First-principles data

HSE06 predicts that tetragonal AgYBa2O4 (P4/mmm) (at 5 GPa) has an atomic volume of 19.0 Å³ per atom.
PBEsol predicts that ScCu2Ga4 (I4/mmm) (at 8 GPa) has an atomic volume of 14.1 Å³ per atom.
MACE-MPA-0 (machine-learned potential) gives orthorhombic VTaNb2Ge2 (Immm) an atomic volume of 16.4 Å³ per atom.
When unstrained Bi2S3 (Pnma) is measured, the volume is 25.11 Å³/atom (diffraction). PBEsol gives trigonal Bi2S3 (P31c) (-1.6% biaxial strain in the (0001) plane) an atomic volume of 24.2 Å³ per atom.
r2SCAN predicts that orthorhombic Al2YLaO6 (Imm2) (-1.6% uniaxial strain along [100]) has an atomic volume of 10.4 Å³ per atom.
Measurements on C10H10Cl4N2Pt (C2/m) find a volume of 11.74 Å³/atom (173 K, diffraction). r2SCAN+D3(BJ) predicts that monoclinic C10H10Cl4N2Pt (C2/m) has an atomic volume of 11.4 Å³ per atom.
PET-OMat-S (machine-learned potential) predicts that Pb4SSeTe2 (P2/m) has an atomic volume of 31.9 Å³ per atom.
MS1 gives cubic AlCuAgHf (F-43m) an atomic volume of 16.0 Å³ per atom.